First-principles data

When an isolated sheet of bismuth telluride (untwisted bilayer, Te over a subsurface Te site of the other layer) is calculated with rSCAN, the conduction band minimum below the vacuum level is 4.39 eV.
We ran DFT-PBE on PtPdSiGe (space group Pmc21, No. 26) (periodic 1/1 multilayer) and found that its heat of formation is -0.52 eV/atom.
When the manganese iron nickel germanide MnFeNi2Ge2 (space group P-6m2, No. 187) (periodic 2/2 multilayer) is calculated with DFT-PBE, the net magnetic moment μ is 0.88 Bohr magnetons per atom.
We ran DFT-r2SCAN on IrPt intermetallic (space group R-3m, No. 166) (periodic 1/1 multilayer) and found that its density of states N(E) averaged over approximately EF ± 0.4 eV is 1.265 states/eV per atom, its orientationally averaged unscreened plasma frequency is 8.480 eV, its free-carrier plasma energy in the ab plane is 8.265 eV, its intraband plasma frequency ωp (E ∥ c) is 8.895 eV, its bulk resistivity × MFP, directional mean is 4.273 10⁻¹⁶ Ω m² and its (ρλ)_ab is 4.428 10⁻¹⁶ Ω m².
We ran WC on PtPdSi (space group I-4m2) and found that its heat of formation is -0.67 eV/atom.
We ran DFT-PBE on WN (space group P63/mmc) and found that its heat of formation is -0.18 eV/atom. When WN (δ, WC-type, P-6m2) is measured, the formation enthalpy is -24.5 kJ/mol (298 K).
When Y2Ag2MgSn intermetallic (space group P3m1, No. 156) (periodic 1/1 multilayer) is calculated with DFT-PBE, the heat of formation is -0.38 eV/atom.
We ran DFT (LDA) on a sheet of BiSbTe3 (two layers, parallel, Te over Te) and found that its conduction band minimum below the vacuum level is 4.59 eV.
We ran r2SCAN+D3(BJ) on an isolated sheet of ordered In0.5Ga0.5S0.5Se0.5 (bilayer, parallel stacking, Se over S) (remark: doubtful) and found that its valence band maximum below the vacuum level is 6.05 eV.
When CuAu-ordered Al0.5Ga0.5N (space group P-4m2, No. 115) (periodic 1/1 multilayer) is calculated with DFT-PBEsol, the hole effective mass (harmonic mean over directions) is 0.508 m_0.
We ran DFT (LDA) on a sheet of SnSeTe (two layers, turned 180°, Te over Se) (remark: doubtful) and found that its work function φ is 5.34 eV.
We ran PBE+D3(BJ) on the titanium tin sulfide TiSnS4 (space group P3m1, No. 156) and found that its CBM effective mass is 0.77 m_0.
When Co2PdPtNi2 (space group P3m1) (2 + 2 superlattice) is calculated with DFT (LDA), the density of states N(E) averaged over approximately EF ± 0.4 eV is 1.280 states/eV per atom, the spin polarization near the Fermi level is -59.57 % and the maximum spin magnetic moment on a single atom is 1.755 Bohr magnetons.
We ran r2SCAN+SOC on ordered TiTa0.5Nb0.5Mo2 (space group P2/m, No. 10) (periodic 1/1 multilayer) (remark: doubtful: it includes the strain energy of another functional's geometry) and found that its heat of formation is -0.07 eV/atom.
When an isolated sheet of indium monosulfide (parallel-stacked bilayer, S on top of S) is calculated with PBEsol+D3(BJ), the conduction band minimum below the vacuum level is 4.65 eV.
We ran DFT (LDA) on Zn6SSe5 (space group Cm, No. 8) and found that its CBM effective mass is 0.10 m_0.
We ran DFT-PBE on Ti2PI (space group P-6m2) and found that its K0 is 81 GPa.
We ran PBE+D3(BJ) on the niobium molybdenum sulfide NbMoS4 (space group Cm, No. 8) (remark: doubtful) and found that its density of states N(E) averaged over approximately EF ± 0.4 eV is 0.438 states/eV per atom.
When Sb4S2TeSeI4 (space group Pm, No. 6) (periodic 2/2 multilayer) is calculated with PBE+D3(BJ), the mean separation ⟨d⟩ between selenium and its 3 closest neighbors is 2.748 angstrom and the mean separation ⟨d⟩ between tellurium and its 3 closest neighbors is 2.915 angstrom.
When WGeSi (space group I4mm, No. 107) is calculated with DFT-PBEsol, the ρ is 11.14 g/cm^3, the average nearest-neighbour interatomic distance is 2.627 angstrom, the cell length a is 3.256 angstrom, the cell length c is 8.006 angstrom and the mean separation ⟨d⟩ between tungsten and its 10 closest neighbors is 2.658 angstrom.
We ran optB88-vdW on molybdenum mononitride (space group P63/mmc, No. 194) and found that its cell volume per atom is 10.2 Å³ per atom. As measured, MoN (P63mc) has a volume of 10.01 Å³/atom (diffraction).
We ran BLYP on ordered MnAlSi0.5Ge0.5 (space group P4mm, No. 99) (periodic 1/1 multilayer) and found that its density of states N(E) averaged over approximately EF ± 0.4 eV is 0.532 states/eV per atom, its spin polarization near the Fermi level is -44.12 % and its maximum spin magnetic moment on a single atom is 1.634 Bohr magnetons.
When an isolated sheet of carbon (parallel-stacked bilayer with C in the hollow position) is calculated with rev-vdW-DF2, the computed energy band gap is 0.00 eV.
When ordered GeS0.25Se0.75 (space group Pm, No. 6) is calculated with DFT (LDA), the CBM effective mass is 0.23 m_0.
When ordered InI0.5Br0.5 (space group Amm2, No. 38) (periodic 1/1 multilayer) is calculated with DFT-r2SCAN, the cell volume per atom is 35.4 Å³ per atom.
When La4Sb2F4BrCl (space group Pmm2, No. 25) (periodic 2/2 multilayer) is calculated with SevenNet-0 (machine-learned potential), the cell volume per atom is 23.0 Å³ per atom.
When the titanium chromium nitride TiCrN2 (space group P4/mmm, No. 123) (periodic 1/1 multilayer) is calculated with DFT-PBEsol, the heat of formation is -1.22 eV/atom.
When Mg3Zn3SSe5 (space group Cm, No. 8) (periodic 2/2 multilayer) is calculated with DFT-r2SCAN, the hole effective mass (harmonic mean over directions) is 0.429 m_0.
When silver indium telluride (space group I-42d, No. 122) is calculated with DFT (LDA), the cell length a is 6.333 angstrom, the cell length c is 12.60 angstrom, the ρ is 6.283 g/cm^3, the average nearest-neighbour interatomic distance is 2.719 angstrom and the mean separation ⟨d⟩ between indium and its 4 closest neighbors is 2.775 angstrom. Measurements on it find a = 6.43, c = 12.59 Å (chalcopyrite) and a density of 6.12 g/cm³ (chalcopyrite, X-ray).
We ran optB86b-vdW on a sheet of InSe (two layers, parallel, Se over a hollow) and found that its conduction band minimum below the vacuum level is 4.82 eV.
When Ta3CN2 (space group P-6m2) is calculated with DFT-PBEsol, the cell volume per atom is 10.9 Å³ per atom.
When the zirconium tungsten nitride ZrWN2 (space group P-3m1, No. 164) (periodic 1/1 multilayer) is calculated with SevenNet-l3i5 (machine-learned potential), the Voigt–Reuss–Hill shear modulus is 108.3 GPa, the Young's modulus (Voigt–Reuss–Hill average) is 292.4 GPa and the highest zone-center phonon frequency of the computed cell is 529.1 cm^-1.